DFT results

When LiInS2 (Pna21) is measured, the band gap is 3.72 eV (orthorhombic wurtzite-type (beta-NaFeO2 type), single crystal, 80 K, optical absorption edge). Within HSE06@PBE, beta-NaFeO2-type lithium indium sulfide is found to have a computed smallest valence-to-conduction band gap at the same k-point of 3.121 eV.